Computed values

Ga2P2Sr (P2/m, monoclinic) by G0W0@r2SCAN => onset energy of fast electron-initiated impact ionization (G0W0) 4.7 eV, onset of fast hole impact ionization (II) in one-shot GW 5.0 eV, G0W0 electron lifetime at 15 eV above the CBM 0.43 fs, one-shot GW band gap adopted for the impact-ionization rate calculation 1.25 eV
AlGa3N4 (I-42m, tetragonal) by r2SCAN meta-GGA => crystal density 5.45 g/cm3, formation energy with respect to competing phases 11 meV atom⁻¹, cohesive energy Ec 4.79 eV atom⁻¹
Nb8Zr (R-3, rhombohedral), (10-10) facet by r2SCAN meta-GGA => surface formation energy 2.10 J/m2
Gd7O48ScW12 (R3, rhombohedral) by HSE06, of the electrons alone, at long wavelengths => refractive index n 1.583, birefringence Δn 0.001
O2Ta (I4_1/amd, tetragonal) by r2SCAN meta-GGA => atomic volume 11.7 Å³/atom; vs observed: O2Ta (I41/a): volume = 11.31 Å³/atom (diffraction)
AlRe2W (Fm-3m, cubic) by r2SCAN meta-GGA => net magnetic moment μ 0.00 μB/atom
Al4Fe3Si (P4/mmm, tetragonal) by r2SCAN meta-GGA => crystal density 5.31 g/cm3, formation energy with respect to competing phases 38 meV atom⁻¹, cohesive energy Ec 4.36 eV atom⁻¹
CaScInO4 (Pnma), wavelength: 193, thickness: 2000, diameter: 80, bias: 5, gap: HSE06, bands: semilocal by AMSET (on r2SCAN's bands) => μe in the photodiode 63.1 cm²/Vs, photodiode hole mobility μh 9.0 cm²/Vs
AlLuO3 perovskite by r2SCAN meta-GGA => largest eigenvalue of κ_lat (r2SCAN, phonon BTE, T = 300 K) 11.55 W/mK, κ_lat/α_linear (r2SCAN, 300 K) 1.57 MW/m
MgS2Zn (P3m1, trigonal) by HSE06 hybrid DFT => theoretical Eg 3.67 eV
CdNb2O8Tl4 (P-1, triclinic) by HSE06 hybrid DFT => formation enthalpy -1.69 eV atom⁻¹
O8Pt2SnZn2 (Cmc2_1, orthorhombic) by r2SCAN meta-GGA => atomic volume 11.6 Å³/atom
RbAuO2 (Pmmm), (110) surface by r2SCAN meta-GGA => surface formation energy 0.30 J/m2
CaCo2N2Sr (P-4m2, tetragonal) by r2SCAN meta-GGA => crystal density 4.78 g/cm3, formation energy with respect to competing phases 2 meV atom⁻¹, cohesive energy Ec 4.47 eV atom⁻¹
NbPtGa (F-43m) by HSE06 hybrid DFT => theoretical direct gap Eg^dir 1.07 eV, theoretical band gap with SOC 0.92 eV, crystal density 10.94 g/cm3, formation energy with respect to competing phases -19 meV atom⁻¹
rock salt ClLi by r2SCAN meta-GGA => B0 35 GPa; vs observed: bulk modulus = 29.8 GPa (rocksalt, 298 K, isothermal, from compiled compressibilities)
SeO2 (P63/m), (21-30) surface by r2SCAN+rVV10 (remark: may be polar) => surface formation energy 0.39 J/m2
Hf4InSnC2 (P-6m2) by r2SCAN meta-GGA => formation enthalpy -0.83 eV atom⁻¹
O6SnTa2 (Pnma, orthorhombic) by r2SCAN meta-GGA => crystal density 7.73 g/cm3, formation energy with respect to competing phases 55 meV atom⁻¹, cohesive energy Ec 6.71 eV atom⁻¹
Pd2Au3 (C2/c) by r2SCAN meta-GGA => formation enthalpy -0.11 eV atom⁻¹
B19 MoRh by anisotropic Eliashberg theory in PBEsol => Tc obtained by solving the anisotropic Eliashberg equations 2.0 K; vs observed: MoRh (A3, P63/mmc): superconducting temperature = 1.97 K
PtGa2O5 (C2/m) by HSE06 hybrid DFT => formation enthalpy -1.40 eV atom⁻¹
AlBCMgO6 (R3, rhombohedral) by r2SCAN+rVV10 => crystal density 3.28 g/cm3, formation energy with respect to competing phases 32 meV atom⁻¹, cohesive energy Ec 6.27 eV atom⁻¹
BeSiP2 (Pmc21), (010) surface by r2SCAN meta-GGA => IP 5.40 eV
F4Tc (I4/mmm, tetragonal) by optB86b-vdW => formation enthalpy -2.07 eV atom⁻¹
BaMn3O4 (Pmmm, orthorhombic) by r2SCAN+U => maximum local magnetic moment 4.20 Bohr magnetons, saturation magnetization 0.00 T, ferromagnetic stabilization energy relative to the lowest competing magnetic order -77 meV per magnetic atom
AlAs2GaGeSi (Pmn2_1, orthorhombic) by r2SCAN meta-GGA => largest eigenvalue of κ_lat (r2SCAN, phonon BTE, T = 300 K) 45.02 W/mK
Ruddlesden-Popper Ba2SnO4 (I4/mmm), temperature: 300 by Boltzmann equation in PET-MAD, on a structure that the potential relaxed and DFT didn't => mean LTC at room temperature (phonon Boltzmann equation, machine-learned force field) 6.46 W/mK, MLIP-BTE lattice thermal conductivity κL in the best-conducting direction at room temperature 6.96 W/mK, lowest directional lattice thermal conductivity at room temperature from the Boltzmann transport equation with a machine-learning interatomic potential 5.47 W/mK, κL,max/κL,min at room temperature (MLIP, BTE) 1.27, direction-averaged LTC in the isotopically pure limit at room temperature (MLP-based phonon BTE) 6.50 W/mK, mean frequency-normalised phonon linewidth at room temperature from MLIP-based Boltzmann transport 2.20 %
Cr2Cs2Te3 (P-1, triclinic), (001) facet by r2SCAN meta-GGA => surface formation energy 0.08 J/m2
InMgNiSc (F-43m, cubic) by HSE06 hybrid DFT => crystal density 5.81 g/cm3
Y4CoSc3W4O24 (Cc), (11-1) surface, no spin by r2SCAN+rVV10 (remark: may be polar) => surface formation energy 1.67 J/m2
CdSb2O4 (P42/mbc), temperature: 900, bands: hse06, carriers: holes, doping: 19 by strained cells' stresses (r2SCAN) => input longitudinal modulus for the AMSET calculation 59 GPa